Simulation summary

Crystal	Space group	System	Theory	Remark	Result	experimental value
hexagonal C2 Hf1 Si1	P63mc	-	PBEsol	without LO-TO splitting	maximum zone-center phonon frequency (no LO-TO splitting) 838 cm⁻¹	-
monoclinic Mn1 Na1 O2	P2/c	-	PBEsol+U	-	largest local magnetic moment (spin contribution) 3.680 μB	Mn1 Na1 O2 (C2/m): ordered moment 2.92 μB (for Mn, neutron powder diffraction)
trigonal Mg1 S2 Se2 Zn3 (11-20) surface	P3m1	9.8 Å thick layer	LDA	doubtful: it includes the strain energy of another functional's geometry	γ_surf 0.5 J/m²	-
rhombohedral Bi1 Sb1 Te3	R3m	-	PBEsol+D3(BJ)	doubtful: the gap is so narrow that the bands may be crossed or inverted	theoretical Eg 0.0 eV	-
fluorite-type AuAl2 (111) surface	-	10.4 Å thick layer	MS2	-	workfunction 4.2 eV	-
trigonal Ga2 S1 Se1	P3m1	point defect I_Se (site 1 of 2), 1-in-8 replacement	PBE+D3(BJ)	-	lattice parameter along the a axis 3.721 angstrom; c-axis lattice parameter 15.68 angstrom; mean distance between the dopant and its 3 nearest neighbours 2.824 angstrom; lattice volume change on a per-atom basis 1.813 %	-
monoclinic As4 Ga5 Sb1	Cm	-	PET-OMAD-S+D3(BJ) (machine-learned potential)	-	mean atomic volume 23 Å³ per atom	-
C49 TiSi2	Cmcm	(001) surface, 3.5 Å film	optB88-vdW	-	workfunction 4.5 eV	TiSi2 (Fddd): work function 4 eV
spinel CdAl2S4	-	-	PET-MAD-S 1.6 (machine-learned potential)	-	E_form -1.2 eV per atom	-
hexagonal Cd1 Na1 P1	P63mc	point defect In_Cd, 1-in-8 replacement	HSE06	doubtful	total magnetic moment per cell 0.500 μB; largest local magnetic moment (spin contribution) 0.100 μB	-
monoclinic Al1 Ga1 Li2 O4 (010) surface	C2/m	7.1 Å thick layer	PBE+D3(BJ)	-	CBM depth below vacuum 3.1 eV	-
I2 Mg1	-	2D sheet	HSE06	-	theoretical largest spacing between adjacent energy levels near the Fermi level 4.615 eV; theoretical highest occupied to lowest unoccupied eigenvalue gap 4.615 eV	-
w-BN	P63mc	-	AM05	-	mean high-frequency relative permittivity 4.635; mean long-wavelength refractive index 2.153; birefringence Δn (ne − no) 0.038	BN (cubic, F-43m): electronic permittivity 4.5 (300 K); BN (hexagonal layered (hBN), P63/mmc): size of the birefringence 0.9 (single crystal, at 250 nm, optically negative, imaging spectroscopic ellipsometry); BN (zincblende, F-43m): refractive index 2.117 (visible range)
monoclinic Si6 Ta1 W2	C2/m	point defect Mn_W, 1-in-6 replacement	PBE	-	substitution energy 0.4 eV	-
HgSbSeS2	-	sheet	PET-OMat-S (machine-learned potential)	-	alloy formation energy referenced to the corresponding HgSbS3 and HgSbSe3 sheets 2.544 meV atom⁻¹	-
Au1 Sn1	-	(10-10)-cut slab, ≈8 Å thick, Sn → Cu substitution at the outermost Sn sites	PBEsol	doubtful	vertical distance between the top and bottom atoms 3.279 angstrom	-
rhombohedral Ge1 Sb2 Se1 Te3	R3m	2D sheet, 1 monolayer	LDA	doubtful	CBM depth below vacuum 4.4 eV	-
alpha-Sr2VO4	I4/mmm	(001) surface, 12.6 Å film	r²SCAN	-	magnetic moment 0.1 μB per atom	-
C2 W1 Zr1	-	(11-20)-cut slab, about 9 Å thick, orientation given in the ordered crystal's axes, with molybdenum in place of the outermost tungsten	r²SCAN	-	workfunction 3.7 eV	-
rhombohedral Au1 In1 O2 (10-10) surface	R-3m	5.7 Å thick layer	PBEsol	-	density of states N(E) averaged over approximately EF ± 0.2 eV 0.675 states/eV per atom	-
MoSSe	P-6m2	neutral S vacancy, 24-atom cell, from the pure elements	PBE	doubtful: it includes the strain energy of another functional's geometry	E_f 3.3 eV	-
MgCdGa4O8	F-43m	neutral Ga vacancy, 28-atom cell, from the pure elements	MACE-MPA-0 (machine-learned potential)	-	E_f 8.8 eV	-
hexagonal Hg (11-20) surface	P6/mmm	8.4 Å thick layer	PBEsol	-	workfunction 4.0 eV	Hg (solid, R-3m): work function 4.46 eV (polycrystal, 173 K, photoemission)
trigonal As1 In3 P1 Sb1 (11-20) surface	P3m1	6.5 Å thick layer	PBE	doubtful: it includes the strain energy of another functional's geometry	γ_surf 0.4 J/m²	-
orthorhombic Co3 Cu1 Ni2 Rh2	Fmm2	-	PBE	-	mean Cu–neighbor distance (12 nearest neighbors) 2.575 angstrom	-
rhombohedral Al2 In1 O6 Sc1	R3	-	HSEsol	-	theoretical largest spacing between adjacent energy levels near the Fermi level 4.960 eV; theoretical highest occupied to lowest unoccupied eigenvalue gap 4.960 eV	-
hexagonal N2 Nb1 Ta1 (11-20) surface	P-6m2	8.8 Å thick layer	PBE	-	density of states N(E) averaged over approximately EF ± 0.2 eV 0.488 states/eV per atom	-
monoclinic Ba1 C1 Cl1 N1 S1 (010) surface	P21/m	4.6 Å thick layer	PBE0@PBE	-	theoretical Eg 6.1 eV	-
Ta2O5	Pmmn	(010) surface, 19.5 Å film	HSE06@PBE	-	valence band maximum below the vacuum level 6.8 eV	-
orthorhombic CaTiO3 (001) surface	Pnma	8.0 Å thick layer	HSE06	-	valence band maximum below the vacuum level 7.1 eV	-
trigonal Se1 Te1 Ti1	P3m1	2D sheet, number of layers: 3	LDA	-	density of states N(E) averaged over approximately EF ± 0.2 eV 0.434 states/eV per atom	-
chalcopyrite MgSiN2 (110) surface	-	9.8 Å thick layer	PET-MAD-S 1.6 (machine-learned potential)	-	γ_surf 2.2 J/m²	-